Computed values

Q: What does rVV10 give for monoclinic CuBrCl (P2₁/m)?
A: The ρ_calc is 4.179 g/cc, the average nearest-neighbor distance is 2.355 Å, the unit-cell edge length a is 6.656 Å, the lattice parameter b is 3.423 Å, the length of lattice vector c is 6.985 Å and the conventional-cell β is 116.7 degrees.

Task: estimate the DFT (r2SCAN) result for monoclinic VW₂ (C2/m).
Answer: unit-cell edge length a 9.314 Å, lattice parameter b 4.382 Å, length of lattice vector c 5.371 Å, ρ_calc 15.47 g/cc, average nearest-neighbor distance 2.674 Å and conventional-cell β 124.9 degrees

Q: What does DFT (LDA) give for orthorhombic Al₃P₂As (C222)?
A: The E_form is -0.55 eV per atom.

Task: estimate the DFT (PBEsol) result for orthorhombic tantalum digermanide (Fddd).
Answer: electron-phonon resistivity at 300 K 32.3 μΩ·cm
As measured, TaGe2 (CrSi2 type, P6222) has a resistivity of 35 μΩ cm (298 K).

Q: What does MACE-MPA-0 (machine-learned potential) give for hexagonal-diamond Ge (P63/mmc)?
A: The V/N is 23.6 A^3/atom.
As measured, Ge (Fd-3m) has a volume of 22.64 Å³/atom (298 K, diffraction).

Task: estimate the mBEEF result for TaNb3C2Sb2 (P3m1).
Answer: near-Fermi-level density of states (DOS, window half-width ≈ 0.2 eV) 0.522 states/eV per atom

Task: estimate the DFT (r2SCAN) result for orthorhombic Rb₂Na₂TiTe₄ (C222).
Answer: V/N 41.5 A^3/atom

Task: estimate the BEEF-vdW result for tetragonal silver zinc tin sulfide (I4̄2m) ((001) biaxial strain, ε = +1%).
Answer: lowest optical phonon frequency at Γ (imaginary shown as negative) 43.21 cm⁻¹

Q: What does DFT (PBEsol) give for ScAlSi (P-62m)?
A: The V/N is 16.8 A^3/atom.

Q: What does SevenNet-l3i5 (machine-learned potential) give for Pd4Ag3Au (R-3m)?
A: The compression modulus is 138 GPa.

Task: estimate the r2SCAN+D3(BJ)-ATM result for cassiterite (tin dioxide).
Answer: ε_s 11.1
As measured, it has a static permittivity of 14 (cassiterite, natural mineral, dielectric-liquid separation method).

Q: What does DFT (r2SCAN) give for tetragonal Y₃Cd₂Ag (P4/mmm)?
A: The phonon-limited basal-plane resistivity at 300 K is 33.99 μΩ·cm, the ρ_c (phonon-limited, 300 K) is 41.70 μΩ·cm, the dimensionless electron–phonon coupling λ_el-ph is 0.415 and the electron MFP at 300 K is 4.168 nm.